Ba$_2$BiO$_6$Sb (space group R$\bar{3}$) by r²SCAN => mean atomic volume 15.8 Å3/atom [expt.: volume 15.66 Å³/atom (diffraction)]
(1 1 0) Ag$_2$BaGe$_2$ surface (space group I4/mmm) by r²SCAN => E$_{vac}$ − E$_F$ 3.49 eV
10^17.6 cm⁻³ Mg-doped GaAs from growth at 600 °C and anion share 0.5 by VASP (PBEsol with hybrid band edges) (remark: in holes, at the solubility limit) => log10 of the doping limit in cm⁻³ 17.85
(1 1 0) AgBa$_2$Pd surface (space group Fm$\bar{3}$m) by r2SCAN+rVV10 => E$_{vac}$ − E$_F$ 2.18 eV
(10$\bar{1}$4) Bi$_2$Er$_2$Ni surface (space group R3m) by PET-MAD, on a structure that it relaxed and DFT didn't => E$_{ads}$(CH$_3$) from MLIP relaxation -0.07 eV
0.7 µm layer of doped (1 × 10¹⁵/cm³) AlAs by VASP (PBE) => reverse breakdown voltage 30.9 V, electron-initiated impact ionisation threshold 2.98 eV, field at which the hole ionization coefficient β equals 10⁴ cm⁻¹ 0.482 MV/cm
(0001) Ge$_2$Ru$_5$V$_2$Zr surface (space group R$\bar{3}$m) by RPBE => RPBE molecular adsorption energy of N$_2$ -1.22 eV
CdLi$_2$Pb (space group F$\bar{4}$3m) by r²SCAN => magnetization M 0.00 μB per atom